Calculated properties

crystal  space group  case  observed  functional  remark  result
B4Ga2Mo3  Pmmm  -  -  r²SCAN  -  ρ_calc 7.41 g cm⁻³; crystal binding energy relative to isolated atoms 5.58 eV/atom; density of states at the Fermi energy 0.398 per eV per atom
Cd4CsFe5S12  P1  -  -  r²SCAN  -  K_0 32 GPa
cubic perovskite BaO3Ru  -  -  saturation moment per atom = 0.16 μB (3C cubic perovskite)  r²SCAN  -  magnetization M 0.44 Bohr magnetons per atom
CaF2FeNaO2  P4/nmm  -  -  r2SCAN+U  -  volume per atom 12.7 Å3/atom
LaMgSi2  P-3m1  -  -  r²SCAN  -  enthalpy of formation -0.48 eV/atom
Fe3Ga3Ge4  Im-3m  -  -  r²SCAN  -  maximum magnetic moment on an individual atom 2.01 μ_B; μ_0M_s 0.00 T; magnitude of the spin polarisation of the Fermi-level density of states 0.00 %; lowest energy among non-FM spin configurations, referenced to FM -85 meV per magnetic atom
NiScSe  Pnma  -  -  r2SCAN+rVV10  the magnetic order is undecided  maximum magnetic moment on an individual atom 0.09 μ_B; μ_0M_s 0.05 T; magnitude of the spin polarisation of the Fermi-level density of states 1 %; lowest energy among non-FM spin configurations, referenced to FM 0.0 meV per magnetic atom
BMn2N  P63/mmc  double counting: fixed, bands: pbesol, kelvin: 600  -  PBEsol+DMFT at 600 K with a fixed double counting  -  share of the density of states projected onto magnetic ions at the poorer gap edge in dynamical mean-field theory (0 if there is no gap or a wide band sets it) 0.00 %
Mo3Al2C  P4132  (221) surface  -  r²SCAN  -  γ_surf 2.27 J/m^2
CoFeSi  Pnma  double counting: fixed, bands: pbesol, kelvin: 600  -  PBEsol+DMFT at 600 K with a fixed double counting  -  share of the density of states projected onto magnetic ions at the poorer gap edge in dynamical mean-field theory (0 if there is no gap or a wide band sets it) 0.00 %
Al4GeHfSb  Pm  spin-paired calculation  -  r²SCAN  -  ρ_calc 5.24 g cm⁻³; crystal binding energy relative to isolated atoms 3.97 eV/atom; density of states at the Fermi energy 0.372 per eV per atom
FeMnPt2  P4/mmm  -  -  r²SCAN  -  magnetic polarization (J = μ_0M) from r2SCAN 0.00 T